DFT results

Ba3BiO (Pm-3m); GGA-PBE; volume 32.9 Å³/atom
CsC2N3 (Ima2); r²SCAN; volume 21.1 Å³/atom
Sc3Ni2PdAl3 (P-62m); r²SCAN; volume 16.4 Å³/atom
MoO2 (Pnma); r2SCAN+U; volume 13.0 Å³/atom [observed: MoO2 (P21/c): volume = 10.83 Å³/atom (diffraction)]
PbICl (F-43m); r2SCAN+rVV10; volume 34.4 Å³/atom
Ba2HfTiO6 (Amm2); r²SCAN; volume 13.9 Å³/atom
BPH3F5 (Cm); r2SCAN+D4; volume 10.7 Å³/atom
ordered Hf0.5Ti0.5Ru (P4/mmm); r²SCAN; volume 15.7 Å³/atom
Ca3Mn4O8 (R-3m); r²SCAN; volume 12.3 Å³/atom
fcc ScH3; r²SCAN; volume 6.7 Å³/atom
BaSO4 (Imma); HSE; volume 15.9 Å³/atom [observed: BaSO4 (Pnma): volume = 14.45 Å³/atom (diffraction)]
Mg2CdSb2 (P-4m2); r²SCAN; volume 29.8 Å³/atom
YbCl2 (Pbca); r²SCAN; volume 24.8 Å³/atom [observed: volume = 25.61 Å³/atom (diffraction)]
AgCuZr2S4 (C2/m); r²SCAN; volume 18.1 Å³/atom
Sr2CoSbO6 (Cmc21); r²SCAN; volume 12.7 Å³/atom
Pb3CdCl8 (R-3m); vdW-DF3-opt2; volume 28.9 Å³/atom
CuAlF5 (Pmmm); r²SCAN; volume 11.4 Å³/atom
Mn2ThSiF4 (Cm); r2SCAN+U; volume 17.0 Å³/atom
Nb3V3RhGa (R3); GGA-PBE; volume 15.5 Å³/atom
RbKMnCl5 (Pmmm); r2SCAN+U; volume 29.9 Å³/atom
BaCdSbF (P4/nmm); r2SCAN+rVV10; volume 25.5 Å³/atom [observed: volume = 25.53 Å³/atom (200 K, diffraction)]
AlWO4 (C2/m); r2SCANh; volume 9.8 Å³/atom [observed: volume = 9.78 Å³/atom (diffraction)]
Tl3AsO4 (I-43m); r²SCAN; volume 19.5 Å³/atom
YNi4Pb (F-43m); r²SCAN; volume 14.7 Å³/atom